DFT results

With hybrid DFT (HSE06), we obtain for monoclinic CoNi2Se4 [C2/m] ((010) in-plane biaxial strain of +0.5%) a density of states within about 0.2 eV of the Fermi level of 0.353 states/eV per atom.
Calculations on hexagonal LaNiAl [P-62m] ((0001) in-plane biaxial strain of +1.6%) with DFT (PBEsol) yield a density of states within about 0.2 eV of the Fermi level of 0.749 states/eV per atom, an energy relative to the unstrained cell of 2.313 meV/atom and a mean in-plane stress, positive in tension of 1.090 GPa.
With hybrid DFT (HSE06), we obtain for cubic ErZrCo2 [Fm-3m] (+3% (110) biaxial strain, out-of-plane dimension fixed) a net moment of 1.1 μB per atom.
Calculations on monoclinic La2V2C3 [C2/m] with WC yield a volume of 16 Å³ per atom.
Calculations on tetragonal Pd2Au2Al [I4/mmm] with SCAN+rVV10 yield a density of states within about 0.2 eV of the Fermi level of 0.275 states/eV per atom.
Calculations on hexagonal CaRh3Ge2 [P6/mmm] (uniaxial [0001] strain of -1%) with DFT (r2SCAN) yield a volume of 17 Å³ per atom.
With rev-vdW-DF2, we obtain for TiSn3SSe7 [Pm] (-2.4% biaxial strain in the (001) plane, other dimensions held) a density of states within about 0.4 eV of the Fermi level of 0.318 states/eV per atom, an energy relative to the unstrained cell of 11.51 meV/atom and a mean in-plane stress, positive in tension of -3.228 GPa.
With rVV10, we obtain for trigonal TaSn4S6Se4 [P3m1] a density of states within about 0.4 eV of the Fermi level of 0.225 states/eV per atom, a shear modulus (Hill average) of 20.49 GPa, a Young's modulus (Hill average) of 51.96 GPa, an elastic constant C11 of 111.6 GPa, an elastic constant C12 of 33.40 GPa and an elastic constant C13 of 16.06 GPa.
Calculations on monoclinic Au4Ag2Sn3 [C2/m] with TM yield an energy of formation of -0.1 eV per atom.
With PET-OMat-S (machine-learned potential), we obtain for monoclinic LaFeC2 [Cc] a shear modulus (Hill average) of 59.99 GPa, a Young's modulus (Hill average) of 156.8 GPa, a Poisson's ratio (Hill average) of 0.307, a longitudinal speed of sound in a polycrystal of 5.688 km/s, a transverse speed of sound in a polycrystal of 3.003 km/s and an elastic Debye temperature of 418.2 K.
With hybrid DFT (HSE06), we obtain for monoclinic Lu2SSe2 [C2/m] (C2/m ordering) an energy of formation of -2.1 eV per atom.
With DFT (PBEsol), we obtain for tetragonal Mg2La2Sb2As [I4/mmm] a volume of 28 Å³ per atom.
With HSEsol, we obtain for D019 WCo3 [P63/mmc] ((0001) in-plane biaxial strain of -2.4%) a density of states within about 0.2 eV of the Fermi level of 0.202 states/eV per atom, a spin polarisation near the Fermi level of -21.72 % and a largest spin moment on one atom of 1.087 μB.
Calculations on monoclinic Na2VS2F [C2/m] (+1.12% [010]/[100] shear strain) with hybrid DFT (HSE06) (remark: doubtful) yield a computed band gap of 1.7 eV.
With vdW-DF3-opt1, we obtain for orthorhombic BaSr3O8 [Fmmm] (uniaxial [001] strain of -1%) a computed band gap of 2.1 eV.
With PET-OMAD-S (machine-learned potential), we obtain for tetragonal Rb2SnBr2I2 [I4/mmm] an energy of formation of -1.3 eV per atom.
With LAK, we obtain for tetragonal TaNi6Ge [P4/mmm] a density of states within about 0.2 eV of the Fermi level of 0.500 states/eV per atom.
Calculations on rhombohedral KOsF6 [R-3] with DFT (PBEsol) yield a net moment of 0.4 μB per atom.
Calculations on tetragonal CsK2AsO4 [I-42m] (uniaxial [110] strain of +1%) with DFT (r2SCAN) yield a volume of 20 Å³ per atom.
With HSE06+D3(BJ), we obtain for CSe2 [P42/mnm] a volume of 29 Å³ per atom.
Calculations on orthorhombic MnFe3 [Pmma] with hybrid DFT (HSE06) yield a net moment of 2.9 μB per atom.
Calculations on monoclinic Ag2CaI4 [C2/m] with DFT (PBEsol) yield a mean electron mass of 0.27 electron masses.
With TPSS, we obtain for orthorhombic perovskite YGaO3 a computed smallest direct gap of 4.159 eV.
Calculations on tetragonal Mg [I4/mmm] with WC yield a volume of 22 Å³ per atom. In experiments on Mg (P63/mmc), the volume is 23.24 Å³/atom (diffraction).
With r2SCAN+D3(BJ), we obtain for Ga3AlPAs3 [P3m1] (+2% biaxial strain in the (10-10) plane) a hole mass (harmonic mean over directions) of 0.191 m_e.
With r2SCAN+SOC, we obtain for A15 Cr3Rh [Pm-3n] ((001) in-plane biaxial strain of -0.5%) a volume of 12 Å³ per atom.
With MACE-MPA-0 (machine-learned potential), we obtain for trigonal Co2Pt7 [P-31m] an elastic constant C44 of 69.57 GPa, a Poisson's ratio (Hill average) of 0.358, a longitudinal speed of sound in a polycrystal of 4.418 km/s, a transverse speed of sound in a polycrystal of 2.076 km/s and an elastic Debye temperature of 283.0 K.
Calculations on Xe [Im-3m] (at 1.5 GPa) with rVV10 yield a volume of 47 Å³ per atom.
Calculations on cubic Sn3CdS4 [P-43m] with GW (G0W0 from HSE06) yield an onset of strong absorption (10 per μm) of 1.993 eV, a reflectance at 589 nm of 28.01 %, a refractive index at 589 nm of 3.155, an extinction coefficient at 589 nm of 0.515, a refractive index at 193 nm of 1.728 and an extinction coefficient at 193 nm of 2.171.
Calculations on monoclinic Nb6Cr [C2/m] ((010) in-plane biaxial strain of +1%) with PET-MAD-S 1.6 (machine-learned potential) yield a volume of 17 Å³ per atom.
With DFT (LDA), we obtain for monoclinic C4H4I2ZnN2 [C2/c] (at the lattice parameters of C4H4I2HgN2) a mean electron mass of 2.49 electron masses.
Calculations on TiPd [P4/nmm] with DFT (r2SCAN) yield an energy of formation of -0.5 eV per atom.